Calculated properties

| crystal | space group | case | theory | remark | result | expt. |
|---|---|---|---|---|---|---|
| BaYCuSe3 | P21/m | (010) surface, 8.2 Å film | vdW-DF-C09 | - | IP 4.52 eV | - |
| Ta2W3Mo2 | C2/m | neutral Ta-on-W antisite (14-fold site), 28-atom cell, from the pure elements | OFR2 | doubtful: it includes the strain energy of another functional's geometry | E$_{form}$ -0.19 eV | - |
| ordered Hg$_{0.4}$Zn$_{0.6}$S$_{0.8}$Se$_{0.2}$ | Cm, no. 8 | Cl$_\text{S}$ center (site 3 of 4), 1 in 20 | DFT (LDA) | doubtful: it includes the strain energy of another functional's geometry | substitutional energy 0.40 eV | - |
| ordered SnPtS$_{3.5}$Te$_{0.5}$ | Cm, no. 8 | neutral Va$_\text{S}$ center (site 1 of 5), 24-atom cell | GW (G0W0 from r2SCAN) | - | calculated widest band gap in the vicinity of the Fermi level 1.095 eV; calculated HOMO-LUMO energy gap ΔE$_{HL}$ 1.095 eV | - |
| CaBi | P4/mmm, no. 123 | (110) surface plane, 10.5 Å film | hybrid DFT (HSE06) | - | calculated E$_{gap}$ 0.00 eV | - |
| Cd4Si3GeP4As4 | P1 | - | DFT-PBEsol | - | mean atomic volume 22.6 Å³/atom | - |
| cesium tribromide (CsBr$_3$) | Pnma, no. 62 | (010) surface plane, 13.1 Å film | MGGAC | - | calculated lowest direct band-gap energy E$_{dir}$ 3.027 eV | - |
| HfZrCS | R3m, no. 160 | - | MACE-MPA-0 (machine-learned potential) | - | lowest optical phonon frequency at Γ (imaginary shown as negative) 128.5 cm^-1 | - |
| Pb$_4$SnS$_5$ | I4/m, no. 87 | (100) surface plane, 18.6 Å film | DFT-PBEsol | doubtful: the cells may differ in a second way, such as a distortion that only some of them made, so their differences needn't come from the stated change | IP 4.37 eV | - |
| CsAuF6 | R-3m | (11-20) surface, 12.1 Å film | hybrid DFT (HSE06) | - | calculated lowest direct band-gap energy E$_{dir}$ 4.588 eV | - |
| TaNb$_2$WSe$_8$ | Pmm2, no. 25 | neutral Va$_\text{Se}$ center (next to 1 Nb and 2 Ta), 24-atom cell, from the pure elements | r2SCAN+rVV10 | - | E$_{form}$ 2.46 eV | - |
| NiCu$_5$ | Amm2, no. 38 | (010) surface plane, 6.3 Å film | vdW-DF2 | - | work function 4.84 eV | - |
| strontium nitride fluoride (Sr$_2$NF) | - | thin (001)-oriented layer, about 13 Å thick, with Cl for the outermost F | HISS+SOC | - | CBM depth below vacuum 1.31 eV | - |
| rock-salt lead selenide | Fm-3m, no. 225 | Y$_\text{Pb}$ center, 1 in 16 | DFT (r2SCAN) | - | calculated widest band gap in the vicinity of the Fermi level 0.802 eV; calculated HOMO-LUMO energy gap ΔE$_{HL}$ 0.000 eV | undoped PbSe (Fm-3m): band gap 0.26 eV (295 K, optical absorption edge) |
| ordered Cd$_{0.25}$Zn$_{0.75}$Te | Cm, no. 8 | (010) surface plane, 10.9 Å film | HISS+SOC | - | IP 5.76 eV | - |
| ordered Rb$_{0.5}$K$_{0.5}$SbS$_2$ | C2, no. 5 | (100) surface plane, 11.4 Å film | r2SCAN+D3(BJ) | - | surface formation energy 0.37 J m⁻² | - |
| Au$_4$Sn$_2$Bi$_3$ | C2/m, no. 12 | (010) surface plane, 8.4 Å film | DFT-PBEsol | - | density of states within about 0.2 eV of the Fermi energy 0.455 states/eV per atom | - |
| Ce2S3 | Pnma | - | DFT (r2SCAN) | doubtful: it includes the strain energy of another functional's geometry | formation energy per atom -2.38 eV atom⁻¹ | Ce2S3 (phase not stated): formation enthalpy -1188.3 kJ/mol (298 K) |
| Ti$_2$AlC MAX phase | - | Ru$_\text{Al}$ center, 1 in 8 | DFT-PBEsol | - | a-axis lattice constant 3.020 Å; lattice constant c 13.60 Å; average distance from the impurity site to the 12 nearest atoms 2.909 Å; per-atom volume change ΔV/V$_0$ -1.461 % | - |
| cubic lanthanum aluminate | - | - | DFT (r2SCAN) | - | mean atomic volume 10.9 Å³/atom | volume 11.11 Å³/atom (diffraction) |
| Ge$_2$TeS$_2$ | Cc, no. 9 | neutral Va$_\text{S}$ center (2-fold site), 30-atom cell, from the pure elements | r2SCAN+D3(BJ)-ATM+SOC | doubtful: it includes the strain energy of another functional's geometry | E$_{form}$ 1.39 eV | - |
| NbV$_6$Mo$_2$ | - | thin (001)-oriented layer, about 9 Å thick (on the ordered crystal's own axes), with Cr for the outermost V | hybrid DFT (HSE06) | - | calculated E$_{gap}$ 0.00 eV | - |
| ZnMoN$_2$ | P6$_3$/mmc, no. 194 | - | DFT (r2SCAN) | - | effective mass of electrons 0.53 mₑ | - |
| IrRh$_4$Cu$_2$ | Imm2, no. 44 | - | DFT (r2SCAN) | - | crystal density 13.07 g/cm^3; mean nearest-neighbour (NN) spacing 2.624 Å; a-axis lattice constant 2.687 Å; unit-cell edge length b 3.740 Å; lattice constant c 18.48 Å; average distance from Rh to its 12 nearest neighbors 2.659 Å | - |